Q: What does r²SCANh give for SiTe2 [I-42d] (-0.8% uniaxial strain along [001])?
A: The theoretical band-gap energy is 1.83 eV.

Q: What does HSE12s+SOC give for Pd$_{2}$NiSn$_{4}$ [No. 166]?
A: The atomic volume is 20.0 Å3/atom.

Task: estimate the optB88-vdW result for ZnPbSn$_{2}$S$_{2}$Se$_{2}$ [No. 10].
Answer: heat of formation -0.50 eV atom⁻¹

Task: estimate the DFT-HSE06 result for CuAgGa4As2S4 [C222].
Answer: theoretical band-gap energy 1.09 eV

Task: estimate the HISS result for Rh2AuAl [P4/mmm].
Answer: atomic volume 14.3 Å3/atom

Task: estimate the DFT-r2SCAN result for Al3B2As5 [Imm2].
Answer: heat of formation -0.26 eV atom⁻¹

Task: estimate the DFT-r2SCAN result for CsCaCO$_{3}$F [No. 187].
Answer: atomic volume 16.2 Å3/atom
As measured, CsCaCO3F (P-62m) has a volume of 16.19 Å³/atom (293 K, diffraction).

Q: What does rev-vdW-DF2 give for RuRhZnSn [No. 216]?
A: The atomic volume is 15.0 Å3/atom.

Task: estimate the PBEsol+DMFT result for ordered MoSn$_{1.5}$Si$_{0.5}$ [No. 42].
Answer: highest long-lived on-site d-electron moment in the paramagnetic (PM) phase 0.124 μ_B, max. d-shell μ$_{inst}$ 1.734 μ_B and quasiparticle mass enhancement 1.098

Task: estimate the HISS result for TiAgF$_{6}$ [No. 2] (under biaxial strain of +1.5% in the (001) plane, other dimensions fixed).
Answer: theoretical band-gap energy 3.90 eV

Task: estimate the DFT-HSE06 result for SrPtZn$_{2}$ [No. 160].
Answer: DOS within ~0.2 eV of E$_{F}$ 0.425 states/eV per atom and ⟨v$_{F}$⟩ 6.937 10⁵ m/s

Task: estimate the DFT (LDA) result for 1T-PtSe2 [P-3m1] (remark: doubtful: it relaxed to a cell whose proportions differ from the given one's by over 8%; without LO-TO splitting).
Answer: highest Γ-point phonon frequency 220 cm-1

Q: What does r²SCAN+D4 give for Na$_{2}$CuBi [No. 63]?
A: The atomic volume is 25.2 Å3/atom.

Task: estimate the DFT-PBEsol result for Tl$_{2}$CaGeS$_{4}$ [No. 121] (remark: without LO-TO splitting).
Answer: highest Γ-point phonon frequency 358 cm-1

Q: What does DFT-r2SCAN give for LaTaNbIr$_{2}$ [No. 22]?
A: The atomic volume is 21.3 Å3/atom.

Task: estimate the optB88-vdW result for NbW$_{4}$ [No. 87].
Answer: theoretical band-gap energy 0.00 eV

Task: estimate the DFT-PBEsol result for LaCuZnGa$_{2}$ [No. 119].
Answer: heat of formation -0.49 eV atom⁻¹

Q: What does DFT-r2SCAN give for Ta2PtCu3 [R-3m]?
A: The ρ is 14.63 g/cc, the mean nearest-neighbor separation is 2.589 angstrom, the lattice parameter a is 4.880 angstrom, the c lattice constant is 12.34 angstrom and the mean bond length between the Cu site and its 6 nearest neighbours is 2.458 angstrom.

Q: What does DFT-PBEsol give for TaNb$_{3}$PN$_{3}$ [No. 8]?
A: The heat of formation is -1.07 eV atom⁻¹.

Q: What does DFT-PBEsol give for ScZr$_{3}$Ge$_{2}$ [No. 115]?
A: The bulk modulus B$_{0}$ is 115 GPa.

Q: What does DFT-PBEsol give for Lu$_{2}$C$_{3}$N$_{6}$ [No. 155] (under biaxial strain of +2.25% in the (10$\bar{1}$0) plane, other dimensions fixed)?
A: The static k value is 9.7.

Task: estimate the DFT-r2SCAN result for In$_{4}$Al$_{3}$P$_{6}$Sb [No. 8].
Answer: lattice parameter a 13.56 angstrom, b-axis lattice constant 4.114 angstrom, c lattice constant 12.35 angstrom, ρ 4.109 g/cc, mean nearest-neighbor separation 2.443 angstrom and conventional-cell β 95.92 degrees

Task: estimate the DFT (LDA) result for NiAlP [F-43m].
Answer: atomic volume 12.9 Å3/atom

Q: What does DFT-PBEsol give for Pb$_{2}$CdS$_{2}$Se [No. 156] (remark: without LO-TO splitting)?
A: The highest Γ-point phonon frequency is 234 cm-1.

Q: What does DFT-HSE06 give for Hf2Ti3Ir [R-3m]?
A: The heat of formation is -0.46 eV atom⁻¹.

Q: What does MACE-MPA-0 (machine-learned potential) give for Cd3Ga3Sb3Se2S [Cm]?
A: The transverse acoustic velocity v$_{T}$ in polycrystalline form is 1.929 km/s and the elastic Debye temperature θ$_{D}$ is 208.6 K.

Task: estimate the MACE-MPA-0 (machine-learned potential) result for LaRuBN [No. 129].
Answer: bulk modulus B$_{0}$ 119 GPa

Q: What does rVV10 give for AsOF [Pna21] (+2% uniaxial strain along [001]) (remark: doubtful: it relaxed to a cell whose proportions differ from the given one's by over 8%; without LO-TO splitting)?
A: The highest Γ-point phonon frequency is 728 cm-1.

Q: What does DFT-r2SCAN give for Ca$_{2}$Zn$_{3}$ [No. 164]?
A: The phonon-limited basal-plane resistivity at 300 K is 14.02 uOhm cm, the c-axis resistivity due to electron-phonon scattering at 300 K is 23.24 uOhm cm, the λ$_{e}$-ph is 0.366 and the electron MFP at 300 K is 9.393 nm.

Q: What does N12 give for MgCdZn$_{2}$S$_{4}$ [No. 160]?
A: The theoretical band-gap energy is 1.94 eV.

Q: What does SOGGA give for VRuNi$_{2}$ [No. 123]?
A: The bulk modulus B$_{0}$ is 269 GPa.

Task: estimate the OFR2 result for Ti$_{3}$Sn [No. 221].
Answer: atomic volume 17.6 Å3/atom